Simulation summary

SrCd2N2 [P-3m1, #164]
functional: WC
bulk elastic modulus: 102 GPa

Ba2GeO2S2 [P21/m, #11]
functional: DFT (r2SCAN)
electron effective mass: 0.60 m_0

Ba3NiNb2O9 [P-3m1, #164]
functional: LC-ωPBE
largest local magnetic moment (spin contribution): 1.745 Bohr magnetons
experiment: ordered moment 1.81 μB (for Ni, 2 K, neutron powder diffraction)

In5Al2N3P4 [R3m, #160]
functional: DFT (r2SCAN)
formation enthalpy: -0.25 eV atom⁻¹

AlNiO3 [R3c]
functional: DFT (PBEsol)
remark: doubtful: two programs disagree under PBEsol
DOS spin polarization near E_F: 75.05 %

CsCuBr3 [P63/mmc, #194]
functional: DFT (PBEsol)
remark: doubtful
average volume per atom: 28.7 Å3/atom
experiment: CsCuBr3 (C2221): volume 30.98 Å³/atom (diffraction)

EuNi2Ga [P63/mmc, #194]
functional: hybrid DFT (HSE06)
bulk elastic modulus: 66 GPa

Ge4SiC [P3m1, #156]
functional: hybrid DFT (HSE06)
remark: doubtful: it includes the strain energy of another functional's geometry
formation enthalpy: 0.46 eV atom⁻¹